First-principles data

## LiLuMgAg (F-43m)
r2SCAN meta-GGA results
ΔHf: 0.00 eV atom⁻¹

## Nd4O5(O2)2 (No. 12)
r²SCAN+rVV10 results
density ρ: 6.27 g/cm^3
energy above the convex hull of competing phases: 147 meV/atom

## Al5CrO6(OH)6 (No. 6)
r²SCAN+U results
net magnetic moment μ: 0.00 μ_B/atom

## K7As3 (No. 160)
HSE06 hybrid DFT results
net magnetic moment μ: 0.00 μ_B/atom

## MnFe2SiN4 (No. 31)
r2SCAN meta-GGA results
largest atomic magnetic moment: 3.77 Bohr magnetons
saturation magnetization: 0.00 T
energy of the lowest non-ferromagnetic order relative to the ferromagnetic state: -526 meV per magnetic atom

## Cu2Ni3O5 (No. 166)
r2SCAN meta-GGA results
density ρ: 6.99 g/cm^3
energy above the convex hull of competing phases: 75 meV/atom
atomization energy per atom: 4.53 eV atom⁻¹
electronic density of states at the Fermi level N(EF): 0.18 per eV per atom

## VMoSeS3 (No. 156)
r²SCAN+rVV10 results
modulus of rigidity (G): 33 GPa
Young's modulus: 81 GPa

## RbNaCdO2 (No. 62)
r2SCAN meta-GGA results
density ρ: 4.94 g/cm^3
energy above the convex hull of competing phases: 9 meV/atom
atomization energy per atom: 3.02 eV atom⁻¹

## Li2FeSiO4 (No. 11)
r²SCAN+U results
largest atomic magnetic moment: 3.45 Bohr magnetons
saturation magnetization: 0.00 T
energy of the lowest non-ferromagnetic order relative to the ferromagnetic state: -3.7 meV per magnetic atom

## KCrO2 (P63/mmc)
r²SCAN+U results
largest atomic magnetic moment: 2.47 Bohr magnetons
saturation magnetization: 0.00 T
energy of the lowest non-ferromagnetic order relative to the ferromagnetic state: -3 meV per magnetic atom

## MnSn (P63/mmc)
r2SCAN meta-GGA results
density ρ: 6.93 g/cm^3
energy above the convex hull of competing phases: 64 meV/atom
atomization energy per atom: 3.23 eV atom⁻¹
electronic density of states at the Fermi level N(EF): 0.36 per eV per atom

## Ba3Cr2O8 (R-3m)
r2SCAN meta-GGA results
remark: the magnetic order is undecided
largest atomic magnetic moment: 0.74 Bohr magnetons
saturation magnetization: 0.11 T
energy of the lowest non-ferromagnetic order relative to the ferromagnetic state: 0.0 meV per magnetic atom

## Y2Fe2B2C (No. 12)
r2SCAN meta-GGA results
largest atomic magnetic moment: 0.63 Bohr magnetons
saturation magnetization: 0.00 T
magnitude of the spin polarization at the Fermi level: 0.0 %
energy of the lowest non-ferromagnetic order relative to the ferromagnetic state: -7 meV per magnetic atom

## K3Ta2Mo2O12 (No. 99)
r2SCAN meta-GGA results
density ρ: 5.91 g/cm^3
energy above the convex hull of competing phases: 51 meV/atom
atomization energy per atom: 5.90 eV atom⁻¹
electronic density of states at the Fermi level N(EF): 0.15 per eV per atom

## chalcopyrite LiInTe2 (No. 122)
DD-r²SCANH with spin-orbit coupling results
calculated band gap: 2.43 eV
lab value: band gap 1.46 eV (chalcopyrite)

## Sc2OCl (No. 164)
r²SCAN+rVV10 results
largest atomic magnetic moment: 0.10 Bohr magnetons
saturation magnetization: 0.05 T
magnitude of the spin polarization at the Fermi level: 39 %
energy of the lowest non-ferromagnetic order relative to the ferromagnetic state: 8 meV per magnetic atom

## LaYO3 (No. 161)
r2SCAN meta-GGA results
volume per atom: 15.7 Å^3/atom

## SrP (No. 189)
HSE06 hybrid DFT results
calculated band gap: 1.14 eV

## Hf2N2Se (No. 164)
DFT (PBE) results
net magnetic moment μ: 0.00 μ_B/atom

## TlBiF6 (P-6)
r2SCAN meta-GGA results
calculated minimum vertical gap between the valence and conduction bands: 3.34 eV

## VOBr (No. 59)
r²SCAN+rVV10 results
density ρ: 4.54 g/cm^3
energy above the convex hull of competing phases: 16 meV/atom
atomization energy per atom: 5.09 eV atom⁻¹
lab value: density 4.53 g/cm³ (X-ray density)

## Sr2NCl (R-3m)
r2SCAN meta-GGA results
ΔHf: -1.68 eV atom⁻¹

## Li3In (No. 225)
DFT (PBE) results
density ρ: 3.06 g/cm^3
energy above the convex hull of competing phases: 3 meV/atom
atomization energy per atom: 2.04 eV atom⁻¹
electronic density of states at the Fermi level N(EF): 0.40 per eV per atom

## HfBO (P-3m1)
r²SCAN+rVV10 results
ΔHf: -2.09 eV atom⁻¹

## LiHf2Mn3P3 (No. 38)
DFT (PBEsol) results
volume per atom: 13.2 Å^3/atom

## Li11Co2N7 (P1)
r2SCAN meta-GGA results
volume per atom: 9.3 Å^3/atom

## Li2Ni3O6 (No. 12)
r²SCANh results
volume per atom: 8.9 Å^3/atom

## HoLuS3 (No. 146)
r2SCAN meta-GGA results
remark: 4f moments left out
net magnetic moment μ: 0.00 μ_B/atom

## Na9Sm6NbO16 (No. 111)
HSE06 hybrid DFT results
remark: 4f levels left out
calculated band gap: 5.29 eV

## BiIrSe (No. 198)
a Pourbaix diagram (r²SCAN+rVV10, with tabulated energies of ions and oxides) results
maximum fraction of atoms other than O and H dissolved or released as gas at pH 7 between −0.7 and 0.7 V: 33 %
V(O-containing solid products)/V(parent) at maximum ΔG_pbx over −0.7 to 0.7 V, pH 7: 0.0
maximum Pourbaix decomposition energy at pH 7 from −0.7 to 0.7 V: 0.39 eV atom⁻¹

## Mn3As2 (No. 132)
r2SCAN meta-GGA results
net magnetic moment μ: 0.00 μ_B/atom
lab value: Mn3As2 (C2/m): saturation moment per atom 0.1938 μB (magnetometry)

## CaSiF6 (No. 149), start: r²SCAN
G0W0 from r²SCAN results
smallest vertical quasi-particle gap at the G₀W₀ level with an r²SCAN reference: 13.15 eV
G₀W₀/r²SCAN gap difference Eg(direct) − Eg(fundamental): 0.05 eV